Simulation summary

## Ga₃Al₃N₅As (Cm, no. 8)
PBEsol results
density of states within about 0.4 eV of the Fermi energy: 0.049 states/eV per atom

## vanadium niobium oxide VNbO₄ (Cmmm, no. 65), biaxially strained by +3% in the (010) plane
PET-OMat-S (machine-learned potential) results
average volume per atom: 12.1 A^3/atom

## HfSnSSe3 (P3m1), -1% biaxial strain in the (0001) plane
TPSS results
calculated minimum direct band gap: 1.343 eV

## W₄Pt₃ intermetallic (I4mm, no. 107)
EAM (force field) results
remark: doubtful: it relaxed to a cell whose proportions differ from the given one's by over 8%; without LO-TO splitting
maximum zone-center phonon frequency (no LO-TO splitting): 165 cm-1

## Pb2HfO4 (I4/mmm), at 4 GPa
PBE results
average volume per atom: 15.4 A^3/atom

## cubic sodium tungstate, biaxially strained by +2.4% in the (001) plane
HSE06@PBE results
calculated minimum direct band gap: 6.340 eV

## Ga2AlP3 (P3m1)
PET-OMat-S (machine-learned potential) results
elastic stiffness c44: 43.50 GPa

## strontium manganese iron oxide Sr₂MnFeO₆ (P4/mmm, no. 123)
SevenNet-l3i5 (machine-learned potential) results
polycrystalline shear modulus in the Voigt-Reuss-Hill approximation: 63.49 GPa
Young's modulus (Voigt–Reuss–Hill average): 159.7 GPa
elastic stiffness c11: 173.1 GPa
elastic stiffness c12: 64.93 GPa
elastic stiffness c13: 84.18 GPa
elastic stiffness c33: 176.5 GPa

## yttrium lead zirconium oxide Y₂PbZrO₆ (R32, no. 155)
PBE results
remark: doubtful: it includes the strain energy of another functional's geometry
E_form: -2.91 eV/atom

## alpha-cuprous aluminum tetrachloride
MACE-MPA-0+D3(BJ) (machine-learned potential) results
average volume per atom: 24.2 A^3/atom
experiment: CuAlCl4 (Pna21): volume 25.06 Å³/atom (293 K, diffraction)

## sodium indium fluoride Na₃In₂F₅ (I4/mmm, no. 139), same cell size and shape as Na₃Li₂F₅
PBEsol results
average nearest-neighbor distance: 2.014 angstrom
average distance from the In site to its 6 nearest neighbors: 2.403 angstrom

## GaAlAs2 (P3m1), -1.5% biaxial strain in the (0001) plane
HSE06@PBE results
calculated band gap E_g: 1.62 eV

## titanium hafnium niobium oxide TiHf₂NbO₈ (Pmmm, no. 47), +2.4% equibiaxial strain in (100), other strain components zero
SCAN results
net spin moment: 0.04 Bohr magnetons per atom

## R-Nb2O5 (C2/m), +1% biaxial strain in the (001) plane
HSE06@PBE results
remark: doubtful: the result may owe much to the strain of another method's geometry
calculated band gap E_g: 4.26 eV
experiment: unstrained Nb2O5 (phase not stated): band gap 3.4 eV (approximate)

## MnTi₂O₄ spinel, +1.5% strain applied along the [110] axis
PBEsol results
average volume per atom: 10.9 A^3/atom

## Mn₆SnGeC₂ (P4/mmm, no. 123)
PET-OMat-S (machine-learned potential) results
average volume per atom: 11.4 A^3/atom

## W₂RuFe₃ intermetallic (Ama2, no. 40), biaxially strained by +1% in the (010) plane
PW91 results
remark: doubtful
calculated band gap E_g: 0.00 eV

## scheelite zirconium germanate, biaxially strained by -1.2% in the (110) plane
HSE06@PBE results
calculated minimum direct band gap: 6.086 eV

## PbTi₃O₄H₆ (Fm3̄m, no. 225), external pressure of 12 GPa
PET-OMat-S+D3(BJ) (machine-learned potential) results
average volume per atom: 8.5 A^3/atom

## ZnSiN2 (R-3m), +3.6% shear strain between [0001] and [11-20]
LDA results
direction-averaged hole mass m_h (harmonic mean): 0.647 m0
strain energy E_s: 3.117 meV per atom
shear component of the stress tensor: 3.251 GPa

## 2H-silicon carbide (P6₃mc, no. 186), hexagonal wurtzite as starting point
LDA results
polycrystalline shear modulus in the Voigt-Reuss-Hill approximation: 189.7 GPa
Young's modulus (Voigt–Reuss–Hill average): 445.8 GPa
elastic stiffness c11: 517.6 GPa
elastic stiffness c12: 113.7 GPa
elastic stiffness c13: 58.14 GPa
experiment: SiC (alpha, P63mc): shear modulus 178 GPa (ceramic, 298 K, sintered, >98 wt% SiC, bulk density 3.14-3.18 g/cm3); SiC (α, P63mc): Young's modulus 440 GPa (particles)

## Mg3Sn (Pm-3m)
PET-OMAD-S (machine-learned potential) results
polycrystalline longitudinal sound velocity: 4.846 km/s
transverse sound velocity v_t of the polycrystalline aggregate: 2.675 km/s
θ_D from elastic constants: 317.9 K

## cadmium magnesium selenide CdMgSe₂ (Cm, no. 8)
MACE-MPA-0 (machine-learned potential) results
average volume per atom: 28.7 A^3/atom

## Cd3HgZn2Se6 (P3m1), +1.5% biaxial strain in the (0001) plane
Stillinger-Weber (force field) results
average volume per atom: 26.4 A^3/atom